crystal  space group  system  functional  remark  result  experiment
TlZn3PAs2  P-6m2  +1% biaxial strain in the (0001) plane, other dimensions held  WC  -  N(E) within ~0.2 eV of EF 0.522 states/eV per atom  -
alpha-GeSe  -  +2% biaxial strain in the (100) plane, other dimensions held  rVV10  -  elastic strain energy 5.388 meV atom⁻¹; avg. in-plane stress (+ = tension) 1.624 GPa  -
Ga2PSb  P-4m2  +2% biaxial strain in the (001) plane  GGA-PBEsol  -  elastic strain energy 6.276 meV atom⁻¹; avg. in-plane stress (+ = tension) 2.001 GPa  -
C  Fd-3m  -  GGA-PBE  -  bulk modulus B 433 GPa  bulk modulus 441.8 GPa (diamond, single crystal, ultrasonic measurement)
Zr3Ge3N8  R3  -  GGA-PBEsol  doubtful: it includes the strain energy of another functional's geometry  E_f -0.69 eV atom⁻¹  -
Bi2Sn2Te5  Cm  -  r²SCAN  doubtful: it includes the strain energy of another functional's geometry  E_f -0.21 eV atom⁻¹  -
Sn2CO6  C222  -  rSCAN  -  calculated smallest direct gap 2.071 eV  -
LiOH  P4/nmm  +2% biaxial strain in the (001) plane, other dimensions held  r²SCAN  -  hole conductivity effective mass (directional harmonic mean) 1.891 m₀  -
VGe3  Pm-3n  -  r²SCAN  -  N(E) within ~0.2 eV of EF 0.464 states/eV per atom; maximum spin magnetic moment on a single atom 1.809 μB  -
ordered Mg0.25Zn0.75O  Cc  -  GGA-PBE  -  E_f -1.75 eV atom⁻¹  -
Tl4AsF  R-3m  -  GGA-PBE  doubtful  N(E) within ~0.2 eV of EF 0.321 states/eV per atom  -
CuNaH2S2  Pccm  -  GGA-PBE  doubtful  hole conductivity effective mass (directional harmonic mean) 1.528 m₀  -